First-principles data

At the DFT-LDA level, HfPtVS6 [P312, trigonal] shows a magnetic moment of 0.11 μ_B/atom.
According to TASK, Hg2Zn4S3Se3 [P3m1] has a conduction-band effective mass of 0.17 m0.
According to GGA-PBEsol, Mn2MoN [R3m, rhombohedral] (+2% (11-20) biaxial strain) has a lattice parameter c of 20.95 Å, a crystal density of 8.579 g cm⁻³, an average nearest-neighbor distance of 2.116 Å, a min. N–1NN distance of 1.941 Å, a largest N–ligand distance in the first coordination shell of 2.000 Å and a strain perpendicular to the (11-20) plane of -1.682 %.
According to r²SCAN, Nb8CuNi3 [C2/m, monoclinic] has a crystal density of 8.780 g cm⁻³, an average nearest-neighbor distance of 2.627 Å, a cell parameter a of 8.395 Å, a lattice constant b of 7.053 Å, a lattice parameter c of 6.620 Å and a β (conventional cell) of 108.5 °.
At the PET-OMat-S (machine-learned potential) level, CoPt6Pd5 [Cmmm] (remark: without LO-TO splitting) shows a maximum zone-center phonon frequency (no LO-TO splitting) of 206 1/cm.
At the HSE level, Ta4SnC2As [P-6m2, hexagonal] (remark: without LO-TO splitting) shows a maximum zone-center phonon frequency (no LO-TO splitting) of 664 1/cm.
At the GGA-PBEsol level, Sn3P4 [P-43m, cubic] shows a reciprocal of the direction-averaged inverse hole effective mass of 0.370 m0 and a median photon energy of the optical transitions of 3.024 eV.
At the rVV10 level, C14H8N2 [P21, monoclinic] (remark: doubtful: two programs disagree under rVV10) shows a reciprocal of the direction-averaged inverse hole effective mass of 2.806 m0.
At the SevenNet-0 (machine-learned potential) level, ScNbMn2 [P4/mmm] shows a lowest q = 0 optical phonon frequency ν_opt (minus sign if imaginary) of 95.09 1/cm.
According to evGW0@r²SCAN, Cu4SiGeS6 [P1, triclinic] has a calculated E_g (direct) of 1.270 eV.
According to PBEsol+DMFT, Mn2FePtPd2 [P4mm, tetragonal] (under uniaxial strain of -1.5% in the [110] direction) (remark: not the ground state) has a maximum long-time d-shell magnetic moment in the paramagnetic phase of 4.015 Bohr magnetons and a maximum equal-time d-shell moment of 4.099 Bohr magnetons.
According to GGA-PBEsol, Ni2AgSn [Ama2, orthorhombic] has a D(E) averaged from about 0.2 eV below to about 0.2 eV above E_F of 0.637 states/eV per atom.
At the GGA-PBEsol level, HgAg4 [Immm] shows a θ_D^el of 200.8 K.
According to r²SCAN+rVV10, C4H8N10O8 [P-1] (at 1.5 GPa) (remark: doubtful) has a conduction-band effective mass of 4.21 m0.
At the GGA-PBEsol level, AgSc4AlSe8 [P-42m, tetragonal] (under uniaxial strain of -2.4% in the [100] direction) shows a calculated energy gap of 1.56 eV.
According to SG4, Ba2ZnPBi [Cmc21, orthorhombic] (in the unit cell of Ba2ZnAsBi) has a D(E) averaged from about 0.2 eV below to about 0.2 eV above E_F of 0.283 states/eV per atom.
At the DD-r²SCANH level, C28H22O2S4 [P21/c, monoclinic] (under an applied pressure of 2 GPa) shows a calculated energy gap of 1.86 eV.
At the SOGGA11 level, In4GaP4As [R3m, rhombohedral] shows an E_f of -0.20 eV/atom.
According to MS-PBEl, SrAuBi [P-6m2, hexagonal] has a V/N of 31.0 Å³ per atom. When SrAuBi (P63/mmc) is measured, the volume is 28.80 Å³/atom (diffraction).
At the sX-LDA level, Ag4SnSiS2Te4 [Cm, monoclinic] (under uniaxial strain of +3.6% in the [010] direction) shows a calculated energy gap of 0.65 eV.
At the r²SCAN level, a free-standing 2D crystal of YI3 (in the unit cell of NpI3) shows an ionisation energy of 6.06 eV.
According to GGA-PBEsol, LaFeO3 [Imma] has a V/N of 11.8 Å³ per atom. When LaFeO3 (Pnma) is measured, the volume is 12.10 Å³/atom (50 K, diffraction).
According to PET-MAD-S 1.6 (machine-learned potential), vacancy-ordered double perovskite Cs2TeI6 has a V/N of 46.2 Å³ per atom.
At the GGA-PBEsol level, Ca2Au4GaGe3 [P-4m2, tetragonal] (under uniaxial strain of +1% in the [001] direction) shows a D(E) averaged from about 0.2 eV below to about 0.2 eV above E_F of 0.399 states/eV per atom, an elastic strain energy of 0.555 meV per atom and a uniaxial stress (tension positive) of 0.858 GPa.